Simulation summary

PET-MAD-S 1.6 (machine-learned potential) gives monoclinic AlGa2As2Sb in Cm (+0.75% [001]/[010] shear strain) an energy relative to the unstrained structure of 0.126 meV atom⁻¹ and a σ_shear of 0.236 GPa.
PBE+D3 predicts that α-Bi2SeO5 (+1.6% (001) biaxial strain) has a calculated band-gap energy of 2.79 eV.
r²SCAN gives tetragonal Al2LuYO6 in I-42m (at a pressure of 10 GPa) a min. optical phonon freq. at Γ (imag. as negative) of -182.4 1/cm.
rev-vdW-DF2 predicts that PtPdSe4 in P21/c (at 2 GPa) has a unit-cell parameter a of 5.928 Å, a lattice constant b of 5.978 Å, a c lattice constant of 6.832 Å, a crystallographic density D_x of 8.470 g cm⁻³, a nearest-neighbor distance averaged over all atoms of 2.476 Å and a shortest Se nearest-neighbour distance of 2.462 Å.
SCAN gives a sheet of Ge2NCl an E_vac − E_VBM of 4.82 eV.
HSE06@PBE gives monoclinic ordered In0.25Ga0.75P0.25As0.75 in Pm a calculated lowest direct band-gap energy E_dir of 0.881 eV.
PET-OMat-S (machine-learned potential) gives rhombohedral Co3Pd in R-3m (-0.75% (0001) biaxial strain) an average volume per atom of 12.0 Å3/atom.
HSE06 gives vacancy-ordered double perovskite PdCs2I6 (uniaxial strain ∥ [110]: +1%) a calculated lowest direct band-gap energy E_dir of 0.510 eV.
PBEsol predicts that rhombohedral ordered Mg0.5Zn0.5O in R-3m (-3% (0001) biaxial strain) has an energy relative to the unstrained structure of 20.94 meV atom⁻¹ and a mean in-plane stress (negative in compression) of -12.04 GPa.
PBEsol gives orthorhombic NbTaO5 in Pmm2 (under biaxial strain of +2% in the (001) plane, other dimensions fixed) a CBM effective mass of 0.54 mₑ.
SCAN gives monoclinic Sc2YN3 in P21/m (remark: doubtful: it includes the strain energy of another functional's geometry) a formation energy per atom of -2.12 eV/atom.
In experiments on SnMnNi2 (Fm-3m), the volume is 13.91 Å³/atom (diffraction). r²SCAN gives Heusler SnMnNi2 an average volume per atom of 13.6 Å3/atom.
LDA gives monoclinic ordered Zr0.5Ti0.5Cl4 in P2 a CBM effective mass of 4.30 mₑ.
PBEsol predicts that cubic Ti2Ni in Fm-3m (remark: without LO-TO splitting) has a highest optical phonon frequency at Γ of 260 1/cm.
optB86b-vdW gives rock-salt lead sulfide (+2.4% [001]/[110] shear strain) an energy relative to the unstrained structure of 0.907 meV atom⁻¹ and a σ_shear of 0.462 GPa.
PBEsol gives monoclinic LuScSi2O7 in C2 a crystallographic density D_x of 4.888 g cm⁻³, a nearest-neighbor distance averaged over all atoms of 1.728 Å, a unit-cell parameter a of 6.625 Å, a lattice constant b of 8.645 Å, a c lattice constant of 4.707 Å and a β angle of the conventional unit cell of 102.0 °.
PBE predicts that tetragonal Sn2CaPbO6 in P4/mmm has a CBM effective mass of 0.23 mₑ.
r²SCAN gives SnWO5 in Pmn21 (-4.5% biaxial strain in the (010) plane) (remark: doubtful) an energy relative to the unstrained structure of 84.21 meV atom⁻¹.
PBE0 predicts that orthorhombic Ti3SiO8 in Cmmm has a calculated lowest direct band-gap energy E_dir of 3.871 eV.
PBE+D3(BJ) gives monoclinic Zn2HgBeTe4 in C2 an average volume per atom of 28.9 Å3/atom.
optB88-vdW gives rhombohedral Al3FeLu2 in R-3m a magnetic moment of 0.32 μB per atom.
PET-OMat-S (machine-learned potential) predicts that rhombohedral Al4NPAs2 in R3m has a C44 of 34.44 GPa.
LDA predicts that rhombohedral ordered Mg0.2Zn0.8O in R3m (remark: doubtful: it includes the strain energy of another functional's geometry) has a formation energy per atom of -1.85 eV/atom.
r2SCAN+rVV10 gives Hf3NbO8 in P-4m2 (remark: doubtful) a DOS near E_F (about ±0.4 eV) of 0.268 states/eV per atom.